Simulation summary

Task: estimate the PBE0@PBE result for a two-dimensional structure of Mo2TeS3 in Cm (2 layers).
Answer: calculated direct gap E_g,dir 1.824 eV

Task: estimate the DFT-LDA result for SnSb2Te4 in R-3m (remark: doubtful: the gap is so narrow that the bands may be crossed or inverted).
Answer: calculated direct gap E_g,dir 0.092 eV

Task: estimate the rSCAN result for a (010)-oriented In2AlPAs2 surface in Cm (8.4 Å film).
Answer: calculated direct gap E_g,dir 1.574 eV

Q: What does PBE0@PBE give for a (010)-oriented Li3Zn2SbO6 surface in C2/m (9.2 Å film)?
A: The calculated direct gap E_g,dir is 4.851 eV.

Task: estimate the HSE06@PBE result for In2Ga2AlP5 in Cm.
Answer: calculated direct gap E_g,dir 2.227 eV

Q: What does DFT-LDA give for a two-dimensional structure of Sb2Se2Te in R3m (2 layers)?
A: The calculated direct gap E_g,dir is 0.399 eV.

Task: estimate the DFT (PBEsol) result for a (001)-oriented monoclinic Li2CO3 surface (5.8 Å film).
Answer: calculated direct gap E_g,dir 5.368 eV
Experimentally, bulk Li2CO3 (C2/c) has an optical gap of 7.5 eV (roughly, between 7.1 and 7.6 eV by the onset's assumed shape, at 295 K, by reflection electron energy loss spectroscopy).

Q: What does HSE06@PBE give for the (110) surface of SnGeO4 in I41md (4.7 Å film)?
A: The calculated direct gap E_g,dir is 3.572 eV.

Q: What does HSE06@PBE give for Na3HF2 in C2/m?
A: The calculated direct gap E_g,dir is 5.385 eV.

Task: estimate the DFT (PBEsol) result for BaSrHf2O6 in I-42m.
Answer: calculated direct gap E_g,dir 4.005 eV

Q: What does DFT (PBEsol) give for a (100)-oriented GeSiO4 surface in P-42_1m (8.7 Å film)?
A: The calculated direct gap E_g,dir is 2.605 eV.

Q: What does DFT (PBEsol) give for a (11-20)-oriented GeSiC2 surface in R3m (7.9 Å film, hydrogen-capped)?
A: The calculated direct gap E_g,dir is 2.200 eV.